Calculations on the (100) TiRu₄Ge₃ surface (I4/mmm) (film 10.6 angstroms in thickness) with HSE06 yield a calculated band-gap energy of 0.0 eV.

Calculations on the (110) surface of Zr3Au (P4/mmm) (11.3 Å film) with HISS+SOC yield a calculated band-gap energy of 0.0 eV. As measured, bulk Zr3Au (Pm-3n) has a band gap of 0 eV (a metal, no gap).

Calculations on the (10-10) Zr₂V₃Pt surface (P6₃/mmc) (film 4.4 angstroms in thickness) with HSE06 yield a calculated band-gap energy of 0.0 eV.

Calculations on the (100) RhSn₄ surface (P4/nbm) (film 12.6 angstroms in thickness) with PBEsol yield a calculated band-gap energy of 0.0 eV.

With LDA, we obtain for MgCdZnSe₃ (P6₃mc) a calculated band-gap energy of 1.0 eV.

With HSE06, we obtain for the (001) Hf₂TaGe₆ surface (C222) (film 13.8 angstroms in thickness) a calculated band-gap energy of 0.0 eV.

Calculations on the (11-20) KPtO₆I surface (P312) (film 10.4 angstroms in thickness) with r²SCAN+D3(BJ)-ATM yield a calculated band-gap energy of 1.2 eV.

With r2SCAN, we obtain for the (100) cesium tetrachloroaluminate surface (Pnma) (film 11.6 angstroms in thickness) a calculated band-gap energy of 6.2 eV.

With HISS, we obtain for the (110) Fe₂CoPtB₂ surface (Fmm2) (film 5.5 angstroms in thickness) a calculated band-gap energy of 0.0 eV.

With PBEsol, we obtain for Y₆Bi₅Te (C2/m) a calculated band-gap energy of 0.0 eV.

With HSEsol, we obtain for the (0001) Rh₂NiAl₄ surface (R-3m) (film 13.3 angstroms in thickness) a calculated band-gap energy of 0.0 eV.

Calculations on the (001) NbCuTe₂ surface (P2₁/m) (film 20.6 angstroms in thickness) with MS-B86bl yield a calculated band-gap energy of 0.0 eV.

Calculations on ordered Sr₀.₅Ca₀.₅F (R-3m) with LDA yield a calculated band-gap energy of 0.0 eV.

With PBEsol, we obtain for the (110) Mg₃Sc₄Cu surface (P4/mmm) (film 4.6 angstroms in thickness) a calculated band-gap energy of 0.0 eV.

Calculations on wurtzite cadmium selenide with r²SCAN+D4 yield a calculated band-gap energy of 1.1 eV. Experiment gives CdSe (P63mc) a band gap of 1.8 eV (0 K).

With SG4, we obtain for SrIrCoO₆ (P312) a calculated band-gap energy of 0.0 eV.

With optB86b-vdW, we obtain for Pd₃Ga (P6₃/mmc) a calculated band-gap energy of 0.0 eV.

With HSE06+D3(BJ), we obtain for ordered HfS₁.₇₅Se₀.₂₅ (Cm) a calculated band-gap energy of 1.7 eV.

Calculations on the (010) LaYPd₂In₄ surface (Amm2) (film 11.4 angstroms in thickness) with r²SCAN+D3(BJ)-ATM yield a calculated band-gap energy of 0.0 eV.

Calculations on Mg₃Pd₂In (P4/mmm) with HSE06 yield a calculated band-gap energy of 0.0 eV.

Calculations on the (001) K₂TlBr₃ surface (Immm) (film 13.9 angstroms in thickness) with HSE06 yield a calculated band-gap energy of 4.4 eV.

Calculations on SrPb₂V₂O₈ (R-3m) with HSE06 yield a calculated band-gap energy of 4.5 eV.

With N12, we obtain for the (001) surface of Mg5ZnGa6 (Immm) (19.0 Å film) a calculated band-gap energy of 0.0 eV.

With r2SCAN, we obtain for the (100) surface of BaCuPS4 (I-4) (13.5 Å film) a calculated band-gap energy of 2.4 eV.